DFT results

crystal  space group  system  functional  remark  result  measured
Zn6HfSrGe3  P-6  +1.6% (0001) biaxial strain  DFT (PBE)  -  density of states within about 0.4 eV of the Fermi level 0.257 states/eV per atom  -
Ta2ZrHfTe8  P2/m  -  DFT-LDA  -  density of states within about 0.4 eV of the Fermi level 0.478 states/eV per atom  -
Zr2S3Se  P-3m1  cell parameters taken from Mo2S3Se  optB88-vdW  -  density of states within about 0.4 eV of the Fermi level 0.551 states/eV per atom  -
Nb2ZrHf3N6  P3m1  -1.2% (0001) biaxial strain  r2SCAN meta-GGA  -  density of states within about 0.4 eV of the Fermi level 0.356 states/eV per atom; mean in-plane stress, positive in tension -5.309 GPa  -
AgMn3N  P-4m2  -  r2SCAN meta-GGA  -  density of states within about 0.4 eV of the Fermi level 0.505 states/eV per atom; largest spin moment on one atom 3.068 μB  AgMn3N (Pm-3m): ordered moment 3.1 μB (for Mn, at 4.2 K)
Al2WMoN4  P3m1  -1.5% strain applied along the [0001] axis  DFT (PBE)  -  density of states within about 0.4 eV of the Fermi level 0.593 states/eV per atom  -
Nb5TaN6  C2/m  +1% (001) biaxial strain  DFT (PBEsol)  -  density of states within about 0.4 eV of the Fermi level 0.392 states/eV per atom; mean in-plane stress, positive in tension 6.242 GPa  -
lautite (CuAsS)  -  +2% (001) biaxial strain  revTPSS  -  density of states within about 0.4 eV of the Fermi level 0.112 states/eV per atom  -
W3VGe2Si6  Cm  +1% (100) biaxial strain  DFT (PBEsol)  -  density of states within about 0.4 eV of the Fermi level 0.265 states/eV per atom; energy relative to the unstrained cell 3.786 meV/atom; mean in-plane stress, positive in tension 4.514 GPa  -
Al4Ga4N7As  Pm  +0.8% strain applied along the [100] axis  DFT (PBE)  -  density of states within about 0.4 eV of the Fermi level 0.054 states/eV per atom; energy relative to the unstrained cell 0.532 meV/atom; uniaxial stress, positive in tension 1.841 GPa  -
Nb3TaS8  P-6m2  -  r2SCAN+D3(BJ)  doubtful  density of states within about 0.4 eV of the Fermi level 0.641 states/eV per atom  -
NbTa5C6  Pmmm  -  r2SCAN+rVV10  -  density of states within about 0.4 eV of the Fermi level 0.296 states/eV per atom  -
Al5Cu4Ir3  Cmm2  -  DFT (PBE)  -  density of states within about 0.4 eV of the Fermi level 0.388 states/eV per atom  -
Sn2Si4C3Ge3  P3m1  +1.6% strain applied along the [1-100] axis  rev-vdW-DF2  -  density of states within about 0.4 eV of the Fermi level 0.174 states/eV per atom; energy relative to the unstrained cell 2.138 meV/atom; uniaxial stress, positive in tension 2.381 GPa  -
Al2CuRu  Cmmm  -1.5% (100) biaxial strain  DFT (PBEsol)  -  density of states within about 0.4 eV of the Fermi level 0.304 states/eV per atom; energy relative to the unstrained cell 3.962 meV/atom; mean in-plane stress, positive in tension -3.293 GPa  -
CoAg  P63/mmc  no spin  DFT (PBEsol)  doubtful  density of states within about 0.4 eV of the Fermi level 1.931 states/eV per atom  -